tetragonal HfTiNbN$_3$ (I4mm), 3 GPa / OFR2 / calculated electronic band gap 0.00 eV
Rb2RuO2Cl4 (I4/mmm) / r²SCAN / E$_f$ -1.43 eV per atom
SnSiGe2 (Fmm2), +1.5% biaxial strain in the (010) plane / SOGGA / density of electronic states g(E) within roughly 0.2 eV on either side of the Fermi level 0.067 states/eV per atom / strain energy 3.187 meV atom⁻¹ / average in-plane stress (σ$_{xx}$ + σ$_{yy}$)/2 (tensile > 0) 1.361 GPa
trigonal SrNiSeO$_6$ (P312) / GGA-PBEsol / E$_f$ -1.41 eV per atom
orthorhombic InSbS$_3$ (Cmc2$_1$) / r2SCAN+D3(BJ) / E$_f$ -0.56 eV per atom
trigonal CMo$_2$ (P$\bar{3}$m1), -1.5% biaxial strain parallel to (10$\bar{1}$0) / r2SCAN+rVV10 / V/N 12.2 Å^3/atom
rhombohedral ordered CaS$_{0.5}$Se$_{0.5}$ (R$\bar{3}$m), +1.5% biaxial strain parallel to (0001) / GGA-PBEsol / mean long-wavelength refractive index 2.345 / birefringence n$_∥$ − n$_⊥$ relative to the optic axis -0.012
hexagonal perovskite cesium magnesium chloride / B3LYP / calculated E$_g$^dir 6.896 eV; vs lab value: band gap = 8.5 eV
RbKCl2F2 (Cmcm) / GGA-PBEsol (remark: doubtful) / hole eff. mass (directional harmonic avg.) 3.195 m0
tetragonal Ti$_3$WPt$_2$ (P4/mmm) / vdW-DF-cx (remark: doubtful: it includes the strain energy of another functional's geometry) / E$_f$ -0.66 eV per atom
rhombohedral ordered Ga$_{0.5}$Al$_{0.5}$P (R$\bar{3}$m) / SOGGA / minimum optical phonon frequency ω$_{min}$ at the Γ point (imaginary modes negative) 54.94 cm⁻¹
FrCdCl3 (P63/mmc) / WC / calculated electronic band gap 3.57 eV
beta-NaFeO2-type zinc germanium nitride, +1.5% biaxial strain parallel to (001) / r²SCAN (remark: without LO-TO splitting) / top zone-centre optical mode 772 cm⁻¹; vs lab value: unstrained ZnGeN2 (Pna21): highest zone-centre phonon = 785.9 cm⁻¹ (single crystal, polarized micro-Raman)
cubic ordered Cd$_{0.25}$Hg$_{0.75}$Se (P$\bar{4}$3m) / LDA / calculated electronic band gap 0.00 eV
tetragonal ordered Zr$_{0.5}$Ti$_{0.5}$C (P4/mmm) / HSE06 / V/N 11.5 Å^3/atom
monoclinic Li$_2$MgSnSe$_2$Te$_2$ (C2) / GGA-PBEsol / E$_f$ -0.76 eV per atom
monoclinic Rb$_2$Li$_2$SiO$_4$ (C2/m) / r²SCAN / average of the 6 shortest interatomic distances from the Si site 1.910 Å
rhombohedral Sn$_3$AsO$_4$F$_3$ (R3), at the lattice parameters of Sn$_3$PO$_4$F$_3$ / GGA-PBEsol / minimum optical phonon frequency ω$_{min}$ at the Γ point (imaginary modes negative) 62.00 cm⁻¹ / ε$_∞$ (isotropic average) 4.056 / mean long-wavelength refractive index 2.014 / birefringence n$_∥$ − n$_⊥$ relative to the optic axis 0.043
tetragonal W$_2$TaB$_2$ (P4/mbm) / LDA / density of electronic states g(E) within roughly 0.2 eV on either side of the Fermi level 0.483 states/eV per atom
Ti2Ge (P-62m) / PET-OMat-S (machine-learned potential) / V/N 16.4 Å^3/atom
NO2 (Im-3), at 4 GPa / rVV10 / minimum optical phonon frequency ω$_{min}$ at the Γ point (imaginary modes negative) 89.01 cm⁻¹
trigonal Mg$_2$Cd$_4$SeTe$_5$ (P3m1) / r²SCAN / hole eff. mass (directional harmonic avg.) 0.315 m0
tetragonal In$_2$AlPSb$_2$ (I$\bar{4}$m2) / r²SCAN / hole eff. mass (directional harmonic avg.) 0.122 m0
cubic La$_2$CuGe (Fm$\bar{3}$m) / HSE06 / V/N 25.7 Å^3/atom